Task: estimate the r2SCAN+rVV10 result for RbCu₂VS₄ in Ama2, No. 40.
Answer: ΔH_f -1.0 eV atom⁻¹

Q: What does HSE06 give for InGaN₂ in I4̄2d, No. 122?
A: The ΔH_f is -0.2 eV atom⁻¹.

Task: estimate the r2SCAN result for Rb₃Ge₄ in Immm, No. 71.
Answer: ΔH_f -0.2 eV atom⁻¹

Task: estimate the r2SCAN+rVV10 result for AgHg₂GaTe₄ in I4̄2m, No. 121.
Answer: ΔH_f -0.2 eV atom⁻¹

Task: estimate the r2SCAN result for Pd₁₈Ge₉F in P6̄, No. 174 (treated as non-magnetic).
Answer: ΔH_f -0.5 eV atom⁻¹

Q: What does r2SCAN give for LaMnGe₂ in Cmcm, No. 63?
A: The ΔH_f is -0.7 eV atom⁻¹.

Task: estimate the r2SCAN result for DyAg₇Al₅ in Imm2, No. 44.
Answer: ΔH_f -0.2 eV atom⁻¹

Task: estimate the r2SCANh result for Zn16Se15I in Cm.
Answer: ΔH_f -0.8 eV atom⁻¹

Q: What does rev-vdW-DF2 give for Ga2TeS in P3m1?
A: The ΔH_f is -0.3 eV atom⁻¹.

Task: estimate the r2SCAN result for Be₁₅NiO₁₆ in P1, No. 1.
Answer: ΔH_f -2.8 eV atom⁻¹

Task: estimate the r2SCAN result for UCoAl in P6̄2m, No. 189.
Answer: ΔH_f -0.3 eV atom⁻¹

Task: estimate the r2SCAN result for zvyagintsevite (Pd₃Pb).
Answer: ΔH_f -0.3 eV atom⁻¹
Experiment gives it a formation enthalpy of -0.3068 eV/atom (high-temperature direct synthesis calorimetry).